{"formula": "CaC2-type KO2", "xc": "vdW-DF-cx", "net magnetization [μ_B/atom]": 0.33}
{"formula": "spinel MnCr2S4", "sg": "Fd-3m", "xc": "RPBE", "net magnetization [μ_B/atom]": 0.86, "observed": "saturation moment per atom 0.186 μB (spinel, low temperature, canted Mn sublattice)"}
{"formula": "filled skutterudite CeRu4P12", "xc": "r2SCAN meta-GGA", "remark": "in its own antiferromagnetic order", "net magnetization [μ_B/atom]": 0.00}
{"formula": "TiMn2", "sg": "P63/mmc", "xc": "LAK", "remark": "in its own antiferromagnetic order", "net magnetization [μ_B/atom]": 0.00}
{"formula": "tetragonal La3 Si2", "sg": "P4/mbm", "xc": "r2SCAN meta-GGA", "net magnetization [μ_B/atom]": 0.13}
{"formula": "covellite CuS", "sg": "P63/mmc", "xc": "r²SCANh", "net magnetization [μ_B/atom]": 0.00}
{"formula": "cubic KCoF3", "xc": "HSE06 hybrid DFT", "remark": "in its own antiferromagnetic order", "net magnetization [μ_B/atom]": 0.00}
{"formula": "hcp Er", "xc": "BEEF-vdW", "remark": "4f moments left out", "net magnetization [μ_B/atom]": 0.00, "observed": "saturation moment per atom 9.1 μB (low-temperature saturation magnetization)"}
{"formula": "cubic Co1 Sn1 Ti1", "sg": "F-43m", "xc": "GGA-PBEsol", "net magnetization [μ_B/atom]": 0.00, "observed": "saturation moment per atom 0.119 μB (C1_b half-Heusler)"}
{"formula": "Er-211 (BaEr2CuO5)", "xc": "r²SCAN+U", "remark": "in its own antiferromagnetic order; 4f moments left out", "net magnetization [μ_B/atom]": 0.00}
{"formula": "orthorhombic Au2 V1", "sg": "Cmcm", "xc": "r²SCAN+D3", "remark": "in its own antiferromagnetic order", "net magnetization [μ_B/atom]": 0.00}
{"formula": "hexagonal Al1 Sc2", "sg": "P6_3/mmc", "xc": "HSE06+D3", "net magnetization [μ_B/atom]": 0.20}
{"formula": "inverse spinel MgFe2O4", "sg": "Imma", "xc": "LAK", "net magnetization [μ_B/atom]": 0.00, "observed": "MgFe2O4 (spinel, Fd-3m): saturation moment per atom 0.157 μB (0 K)"}
{"formula": "cubic C6 Cr23", "sg": "Fm-3m", "xc": "BLYP", "net magnetization [μ_B/atom]": 0.00}
{"formula": "C15 HfCo2", "xc": "GGA-PBEsol", "net magnetization [μ_B/atom]": 0.16}
{"formula": "NiWO4", "sg": "P2/c", "xc": "r²SCAN+D4", "remark": "in its own antiferromagnetic order", "net magnetization [μ_B/atom]": 0.00}
{"formula": "orthorhombic Cs1 Gd1 Hg1 Se3", "sg": "Cmcm", "xc": "HSE06 hybrid DFT", "remark": "in its own antiferromagnetic order", "net magnetization [μ_B/atom]": 0.00}
{"formula": "cubic Al2 Mn3 O12 Si3", "sg": "Ia-3d", "xc": "BEEF-vdW", "remark": "in its own antiferromagnetic order", "net magnetization [μ_B/atom]": 0.00}
{"formula": "B19 TiPt", "sg": "Pmma", "xc": "r²SCANh", "remark": "in its own antiferromagnetic order", "net magnetization [μ_B/atom]": 0.00}
{"formula": "Ti2AlC MAX phase", "xc": "vdW-DF2", "net magnetization [μ_B/atom]": 0.00}
{"formula": "rhombohedral Cr1 O6 Sc3", "sg": "R-3", "xc": "HSE06+D3", "remark": "in its own antiferromagnetic order", "net magnetization [μ_B/atom]": 0.00}
{"formula": "Gd(NO3)(OH)2", "sg": "P21", "xc": "B3LYP", "remark": "in its own antiferromagnetic order", "net magnetization [μ_B/atom]": 0.00}
{"formula": "inverse spinel CuFe2O4", "sg": "Imma", "xc": "DFT-LDA", "net magnetization [μ_B/atom]": 0.32, "observed": "CuFe2O4 (phase not stated): saturation moment per atom 0.186 μB (0 K, annealed at 360 °C)"}
{"formula": "inverse Heusler Fe2CoSi", "sg": "F-43m", "xc": "revTPSS", "net magnetization [μ_B/atom]": 1.25, "observed": "saturation moment per atom 1.248 μB (inverse Heusler Xa (Hg2CuTi type))"}